Calculated properties

NiH [P42/mmc, tetragonal] by DFT-PBEsol (remark: without LO-TO splitting) → top optical phonon 1587 cm-1
B1 CsBr, -3% biaxial strain in the (001) plane by DFT-r2SCAN (remark: without LO-TO splitting) → top optical phonon 93 cm-1; vs experiment: unstrained CsBr (Pm-3m): highest zone-centre phonon 76.39 cm⁻¹ (measured phonon dispersion)
Ga4SeS3 [Pm, monoclinic] by DFT-PBEsol (remark: without LO-TO splitting) → top optical phonon 377 cm-1
chalcopyrite GaAgSe2 by DFT-PBEsol (remark: without LO-TO splitting) → top optical phonon 236 cm-1; vs experiment: highest zone-centre phonon 254.8 cm⁻¹ (Raman scattering)
LiCoOSe [R3m], at 1.5 GPa by PET-OMat-S (machine-learned potential) (remark: without LO-TO splitting) → top optical phonon 430 cm-1
Sn5Si3 [P-43m] by DFT-PBE (remark: without LO-TO splitting) → top optical phonon 314 cm-1
NiNa2O2 [Immm, orthorhombic] by PET-MAD-S 1.6 (machine-learned potential) (remark: without LO-TO splitting) → top optical phonon 621 cm-1
NiVSi [F-43m, cubic] by DFT-PBE (remark: without LO-TO splitting) → top optical phonon 322 cm-1
ZrSi4C5 [R3m, rhombohedral] by PET-OMat-S (machine-learned potential) (remark: without LO-TO splitting) → top optical phonon 878 cm-1
ScCu2GaO4 [P-3m1], +3% biaxial strain in the (0001) plane, other dimensions held by MACE-MPA-0 (machine-learned potential) (remark: without LO-TO splitting) → top optical phonon 645 cm-1
Zr2Pb3O7 [I4/mmm, tetragonal] by SevenNet-0 (machine-learned potential) (remark: without LO-TO splitting) → top optical phonon 681 cm-1
rock-salt InN, on the lattice of ZrN by MACE-MPA-0 (machine-learned potential) (remark: without LO-TO splitting) → top optical phonon 282 cm-1; vs experiment: InN (F-43m): highest zone-centre phonon 457 cm⁻¹ (film, Raman scattering)